We ran r2SCAN+rVV10 on trigonal calcium bismuth oxide (CaBi₂O₆) (No. 162) and found that its theoretical E_g is 1.61 eV.
We ran r²SCAN on monoclinic vanadium aluminum boride (V₂AlB₈) (No. 12) and found that its average volume per atom is 7.8 A^3/atom.
When the (13-41) surface of W7Mo (R-3m) is calculated with r²SCAN, the surface energy per unit area is 3.81 J/m².
We ran r²SCAN on tetragonal Ba₂La₈Al₂Bi₂O₃ (No. 139) and found that its bulk elastic modulus is 54 GPa.
Experiment gives GeO2 (P3221) a band gap of 6.6 eV (hexagonal, quartz type). When hexagonal GeO₂ is calculated with r²SCAN, the theoretical direct band gap is 4.28 eV.
When rhombohedral ordered CoSe₀.₃₇₅S₁.₆₂₅ (No. 146) is calculated with r²SCAN, the average volume per atom is 14.6 A^3/atom.
When a neutral vacant selenium site in monoclinic silver gold selenide (AgAuSe₄) (No. 11) is calculated with r2SCAN+rVV10, the vacancy-induced change in total magnetic moment is 0.00 μB.
We ran r²SCAN on Ba3Hf3O6(BO3)2 (P-62m) and found that its self-trapping energy for holes is 0.92 eV and its depth of the hole polaron level is 2.36 eV.
When HfV2N3 (Immm) is calculated with r²SCAN, the average volume per atom is 10.1 A^3/atom.
When the (031) surface of In6AsP5 (C222) is calculated with r2SCAN+rVV10, the ionisation energy is 5.36 eV.
Measurements on ErPt2 (Fd-3m) find a volume of 18.11 Å³/atom (diffraction). We ran r²SCAN on C15 ErPt₂ and found that its average volume per atom is 18.3 A^3/atom.
When tetragonal intermetallic MgPd₂In (No. 139) is calculated with r²SCAN, the D_calc is 8.80 g/cm3, the E_hull (compound itself excluded from the hull) is -11 meV per atom, the energy of cohesion is 3.78 eV atom⁻¹ and the DOS at the Fermi level is 0.34 per eV per atom.
We ran r2SCAN+rVV10 on In2BiP (I-42d) and found that its ΔE_f is -0.16 eV atom⁻¹.
As measured, CuTe (Pmmn) has a formation enthalpy of -0.122 eV per atom (give or take 0.016, at 298 K, from the electromotive force of cells). When trigonal copper telluride (CuTe) (No. 164) is calculated with r²SCAN, the ΔE_f is -0.08 eV atom⁻¹.
When a (103)-oriented surface of tetragonal lithium magnesium aluminum fluoride (LiMg₂AlF₈) (No. 113) is calculated with r²SCAN, the surface energy per unit area is 0.79 J/m².
We ran GGA-PBEsol on orthorhombic intermetallic TaNiPd₄Au₄ (No. 65) and found that its bulk elastic modulus is 197 GPa.